First-principles data

cubic LuNi4Sn (F-43m); rMS-RPBEl; cell volume per atom: 13.9 A^3/atom; vs experiment: volume 14.18 Å³/atom (diffraction)
RuPd3Al4 (Im-3m); PBEsol; isotropic aggregate VP: 5.668 km s⁻¹; shear sound speed (polycrystalline): 2.579 km s⁻¹; Debye temperature from elastic wave velocities: 361.1 K
trigonal CdTiSeO6 (P312); LDA+U; minimum optical phonon frequency ω_min at the Γ point (imaginary modes negative): 82.26 cm⁻¹
theta-aluminium oxide; PBEsol; cell volume per atom: 9.4 A^3/atom; vs experiment: volume 9.37 Å³/atom (diffraction)
cubic ScHfIrPd (F-43m); HSE06; cell volume per atom: 17.5 A^3/atom
trigonal RbPdO6Br (P312), using the CsPdO6Br cell parameters; HSE06; calculated direct band gap: 3.206 eV
monoclinic Sr4ZnCdAs4 (Cm); PBEsol; hole effective mass mh* harmonically averaged over directions: 0.218 m_e; VRH shear modulus G: 26.66 GPa; modulus of elasticity (Hill average): 66.76 GPa; isotropic Poisson ratio (VRH): 0.252; isotropic aggregate VP: 3.986 km s⁻¹
rhombohedral Hf3ZrNi2Ga6 (R3m); SevenNet-0 (machine-learned potential); VRH shear modulus G: 51.30 GPa; modulus of elasticity (Hill average): 137.5 GPa; highest Γ-point phonon frequency of the simulation cell: 286.8 cm⁻¹; energy relative to the composition-weighted average of Hf2NiGa3 and Zr2NiGa3 in their R-3m forms: 0.559 meV per atom; isotropic Poisson ratio (VRH): 0.340; isotropic aggregate VP: 4.598 km s⁻¹
orthorhombic Cs2H2FBr3 (Fmm2); PBEsol; me*: 0.39 m_e
tetragonal MgAg2SnTe4 (I-4); r2SCAN; minimum optical phonon frequency ω_min at the Γ point (imaginary modes negative): 27.98 cm⁻¹
hexagonal BaCaAs2 (P-6m2); PET-MAD-S 1.6+D3(BJ) (machine-learned potential); cell volume per atom: 30.8 A^3/atom
monoclinic Pb5S4Se (C2/m); PET-OMat-S (machine-learned potential); cell volume per atom: 27.6 A^3/atom